HSE predicts that Ga2TeSe [#46] (+1.5% isotropic strain within the (001) plane) has a calculated Eg of 0.57 eV. Measurements on GaTe0.5Se0.5 (alloy, monoclinic, C2/m) find a band gap of 1.8 eV (nanostructure, photoluminescence).
PBEsol+D3 gives face-centered tetragonal indium metal ([001] axis strained by +3%, remaining dimensions unchanged) (remark: doubtful: the k-mesh, or the interpolation on it, may be too coarse) an elastic strain energy of 3.639 meV per atom and a uniaxial normal stress (compression negative) of 1.957 GPa.